Calculated properties

monoclinic BiBr₃ (space group P2₁/c, #14) / r2SCAN+D4 / atomic volume: 32.7 Å3/atom; vs observed: volume 33.01 Å³/atom (diffraction)
ThHg6 (space group P4/mmm) / r2SCAN meta-GGA / computed electronic band gap: 0.00 eV